{"formula": "LiNaSe", "sg": "P4/nmm, No. 129", "xc": "DFT-r2SCAN", "remark": "doubtful", "directional harmonic mean hole mass ⟨1/m_h*⟩⁻¹ [m0]": 0.664}
{"formula": "CsRb3Na2P2", "sg": "P3m1", "xc": "DFT-r2SCAN", "V/N [A^3/atom]": 35.2}
{"formula": "Mg3CaSe4", "sg": "Cm, No. 8", "xc": "DFT-r2SCAN", "computed smallest direct gap [eV]": 3.192}
{"formula": "potassium azide", "sg": "P4/mmm, No. 123", "xc": "PET-OMat-S (machine-learned potential)", "V/N [A^3/atom]": 18.3, "experiment": "KN3 (I4/mcm): volume 16.62 Å³/atom (diffraction)"}
{"formula": "Bi2Te5", "sg": "Fdd2, No. 43", "xc": "DFT-PBEsol", "computed band gap [eV]": 0.23}
{"formula": "Lu2SiSe", "sg": "P4/mmm, No. 123", "xc": "MS2", "mean density of states in a window of roughly ±0.2 eV centred on E_F [states/eV per atom]": 0.186, "average band velocity magnitude at E_F [10⁵ m/s]": 5.824}
{"formula": "YNiIn2", "sg": "Cmcm", "xc": "HISS", "mean density of states in a window of roughly ±0.4 eV centred on E_F [states/eV per atom]": 0.347}
{"formula": "HfInS", "sg": "P4/nmm", "xc": "DFT-HSE06", "remark": "doubtful: it includes the strain energy of another functional's geometry", "formation energy per atom [eV per atom]": -0.79}
{"formula": "palladium monotelluride", "sg": "Cmcm, No. 63", "xc": "DFT-r2SCAN", "mean density of states in a window of roughly ±0.4 eV centred on E_F [states/eV per atom]": 0.507}
{"formula": "Al2GaPAs2", "sg": "Imm2, No. 44", "xc": "DFT-r2SCAN", "computed band gap [eV]": 1.79}
{"formula": "ZnHg2Mg2Se5", "sg": "R3m, No. 160", "xc": "DFT-r2SCAN", "formation energy per atom [eV per atom]": -0.83}
{"formula": "Mg2NiAg", "sg": "P4/mmm", "xc": "DFT-HSE06", "remark": "doubtful: it includes the strain energy of another functional's geometry", "formation energy per atom [eV per atom]": -0.18}
{"formula": "Mo3Ta4Nb2", "sg": "P-3m1, No. 164", "xc": "DFT-r2SCAN", "computed band gap [eV]": 0.00}
{"formula": "Sr2CuPdCl8", "sg": "Fmmm", "xc": "DFT (LDA)", "remark": "not the ground state; doubtful", "V/N [A^3/atom]": 23.0}
{"formula": "ruthenium", "case": "+1% uniaxial strain parallel to [1-100]", "xc": "GFN1-xTB (tight binding)", "V/N [A^3/atom]": 14.2, "experiment": "unstrained Ru (P63/mmc): volume 13.57 Å³/atom (diffraction)"}
{"formula": "Pt2PdFe", "sg": "P4/mmm, No. 123", "case": "-1.5% uniaxial strain parallel to [110]", "xc": "N12", "mean density of states in a window of roughly ±0.2 eV centred on E_F [states/eV per atom]": 1.157, "largest local magnetic moment (spin contribution) [μB]": 3.032, "E(ε) − E(0) [meV/atom]": 2.812, "tension-positive uniaxial stress [GPa]": -4.247}
{"formula": "Cu2CaSiSe4", "sg": "I-42m, No. 121", "xc": "DFT-PBEsol", "remark": "without LO-TO splitting", "highest phonon wavenumber at q = 0 (without LO–TO splitting) [cm-1]": 407}
{"formula": "Ge3Pb3C2", "sg": "Cm", "xc": "r2SCAN+SOC", "formation energy per atom [eV per atom]": 0.71}
{"formula": "Zn3Ga3Te2SeI3", "sg": "P31m", "xc": "rVV10", "lowest Γ-point phonon frequency excluding acoustic modes (imaginary reported as negative) [cm-1]": 41.00}
{"formula": "Ni3Nb", "sg": "Pm-3n, No. 223", "xc": "DFT-HSE06", "remark": "without LO-TO splitting", "highest phonon wavenumber at q = 0 (without LO–TO splitting) [cm-1]": 377}
{"formula": "Ga4AgCuAs2S4", "sg": "C222, No. 21", "xc": "HISS", "V/N [A^3/atom]": 20.9}
{"formula": "Al3PdY3Ge2", "sg": "P-62m, No. 189", "xc": "DFT-PBEsol", "computed band gap [eV]": 0.00}
{"formula": "Al5In2Sb7", "sg": "R3m, No. 160", "case": "in the unit cell of In2Ga5Sb7", "xc": "DFT-r2SCAN", "lowest Γ-point phonon frequency excluding acoustic modes (imaginary reported as negative) [cm-1]": 25.97}
{"formula": "cubic rubidium hexabromotellurate", "xc": "rSCAN", "effective mass of electrons [m0]": 0.41}
{"formula": "Hf2LiGa", "sg": "Fm-3m", "xc": "r2SCAN+SOC", "computed band gap [eV]": 0.00}
{"formula": "Ga4ZnMgO8", "sg": "F-43m, No. 216", "xc": "HSE06+BSE", "real part of the complex refractive index at 589 nm with excitonic effects": 1.923, "experiment": "Zn0.5Mg0.5Ga2O4 (alloy, spinel, Fd-3m): refractive index 1.935 (single crystal, at 800 nm, ellipsometry)"}
{"formula": "AlGa3As2Sb2", "sg": "P3m1, No. 156", "xc": "SevenNet-0 (machine-learned potential)", "formation energy per atom [eV per atom]": -0.26}
{"formula": "Ga2BaGe2", "sg": "I4/mmm, No. 139", "xc": "DFT-HSE06", "elastic constant C33 [GPa]": 52.66, "elastic constant C44 [GPa]": 12.17, "ν_VRH": 0.360, "isotropic aggregate V_P [km s⁻¹]": 3.315, "shear sound speed (polycrystalline) [km s⁻¹]": 1.550, "Θ_D (elastic) [K]": 181.0}
{"formula": "Al8LaZn3", "sg": "P3m1, No. 156", "xc": "r2SCAN-L", "mean density of states in a window of roughly ±0.4 eV centred on E_F [states/eV per atom]": 0.452}
{"formula": "SnAl2In", "sg": "Fm-3m, No. 225", "case": "in the unit cell of InGa2Sn", "xc": "DFT-HSE06", "computed band gap [eV]": 0.00}
{"formula": "GaCuPdLa", "sg": "R3m, No. 160", "xc": "vdW-DF2", "mean density of states in a window of roughly ±0.2 eV centred on E_F [states/eV per atom]": 0.695, "average band velocity magnitude at E_F [10⁵ m/s]": 4.238}
{"formula": "SnMg2S3", "sg": "P-3m1, No. 164", "xc": "DFT-PBEsol", "elastic constant C13 [GPa]": 50.82, "elastic constant C33 [GPa]": 127.6, "elastic constant C44 [GPa]": 48.38, "ν_VRH": 0.266, "isotropic aggregate V_P [km s⁻¹]": 5.806, "shear sound speed (polycrystalline) [km s⁻¹]": 3.277}